Computed values

When sodium ozonide (NaO3) (space group P2_1) (-0.5% uniaxial strain along [001]) is calculated with DFT-HSE06 (remark: doubtful: it relaxed to a cell whose proportions differ from the given one's by over 8%), the theoretical bandgap is 0.00 eV.

When NaAgTe (space group F-43m) is calculated with AM05 (remark: without LO-TO splitting), the ω_max(Γ) is 190 cm⁻¹.

When Zr2NbC2N (space group P-3m1) is calculated with LDA (VWN), the DOS near EF (about ±0.2 eV) is 0.255 states/eV per atom.

When PbTa2O6 (space group P4/mmm) is calculated with DFT-PBEsol, the mean atomic volume is 13.8 Å³/atom.

When InAl2NAs2 (space group I-4m2) is calculated with MS2, the theoretical bandgap is 0.00 eV.

We ran DFT-r2SCAN on CdGeBi2 (space group I-42d) (remark: without LO-TO splitting) and found that its ω_max(Γ) is 186 cm⁻¹.

We ran DFT-r2SCAN on ScAl2Si2 (space group P-3m1) and found that its mean atomic volume is 18.5 Å³/atom.

When PdSiGe (space group Pmn2_1) is calculated with DFT-HSE06, the DOS near EF (about ±0.2 eV) is 0.259 states/eV per atom.

We ran DFT-r2SCAN on Zn3SnTe4 (space group I-42m) (remark: without LO-TO splitting) and found that its ω_max(Γ) is 178 cm⁻¹.

We ran rev-vdW-DF2 on CdN6 (space group C2) (at 15 GPa) and found that its mean atomic volume is 10.6 Å³/atom.

We ran DFT-HSE06 on La3LuS4TeSe (space group P1) and found that its theoretical bandgap is 2.75 eV.

We ran MACE-MPA-0 (machine-learned potential) on zinc selenide (ZnSe) (space group I4/m) and found that its formation energy is -0.61 eV/atom. Experiment gives ZnSe (F-43m) a formation enthalpy of -160 kJ/mol (298 K, thermochemical tables).

When ordered MgSe0.5Te0.5 (space group I-42d) is calculated with DFT-r2SCAN, the static relative permittivity is 7.1.

We ran DFT-HSE06 on Zr3W2 (space group I4/mmm) and found that its formation energy is 0.28 eV/atom.

When Li4Hf2ZnIn5 (space group I4/mmm) is calculated with PET-OMAD-S (machine-learned potential), the bulk elastic modulus is 49 GPa.

When Mo3Cr (space group Immm) (+1% biaxial strain in the (001) plane) is calculated with SevenNet-0 (machine-learned potential) (remark: doubtful: it relaxed to a cell whose proportions differ from the given one's by over 8%), the mean atomic volume is 15.0 Å³/atom.